First-principles data

[GAM] CrB-type scandium monosilicide [Cmcm], ε = -3% along [010], all other strain components zero: computed band gap = 0.0 eV; vs lab value: unstrained ScSi (Cmcm): band gap 0 eV (metallic, no gap)
[OFR2] NbVN2 [Imm2], +2.4% uniaxial strain along [001]: computed band gap = 0.0 eV
[GW (G0W0 from PBEsol)] rhombohedral thallium(I) hexafluoroarsenate [R-3], -3% isotropic strain within the (11-20) plane: computed band gap = 8.4 eV
[HSE06] rhombohedral LaAuNiZn [R3m]: computed band gap = 0.0 eV
[DD-RSH-CAM] monoclinic RbTlIn2Cl4 [P2/m]: computed band gap = 3.7 eV
[r2SCAN] TiCu2Ir [Pmm2]: computed band gap = 0.0 eV
[PBEsol] monoclinic Au2GeO3 [Cc]: computed band gap = 0.3 eV
[PBEsol] monoclinic strontium titanium oxide [P2_1/m], under uniaxial strain of +3% in the [001] direction: computed band gap = 3.9 eV; vs lab value: unstrained SrTiO3 (Pm-3m): band gap 3.2 eV (powder, photoelectrochemical photocurrent spectrum)